DFT results

Q: What does PBEsol give for KYbW2O8 in C2/c?
A: The local spin moment on Yb is 0.84 μ_B.

Q: What does PBE give for zircon-type YbVO<sub>4</sub>?
A: The local spin moment on Yb is 0.81 μ_B.

Q: What does revPBE give for K<sub>6</sub>Yb<sub>3</sub>P<sub>5</sub>S<sub>20</sub> in C2/c?
A: The local spin moment on Yb is 0.56 μ_B.

In the lab, Yb2Ti2O7 (Fd-3m) shows an ordered moment of 0.87 μB (for Yb, neutron powder diffraction).
Task: estimate the vdW-DF3-opt2 result for pyrochlore Yb<sub>2</sub>Ti<sub>2</sub>O<sub>7</sub>.
Answer: local spin moment on Yb 0.77 μ_B

Task: estimate the PBEsol result for orthoferrite YbFeO<sub>3</sub> in Pnma.
Answer: local spin moment on Yb 0.55 μ_B and local spin moment on Fe 2.33 μ_B

In experiments on YbAgGe (P-62m), the ordered moment is 1.62 μB (for Yb, neutron diffraction).
Task: estimate the PBE result for YbAgGe in P-62m.
Answer: local spin moment on Yb 0.00 μ_B

Task: estimate the rev-vdW-DF2 result for YbPO4 in I41/amd.
Answer: local spin moment on Yb 0.81 μ_B

Task: estimate the r2SCAN0 result for Ba<sub>2</sub>YbTaO<sub>6</sub> in Fm-3m.
Answer: local spin moment on Yb 0.99 μ_B

Task: estimate the vdW-DF2 result for NaYbP<sub>2</sub>S<sub>6</sub> in P-1.
Answer: local spin moment on Yb 0.51 μ_B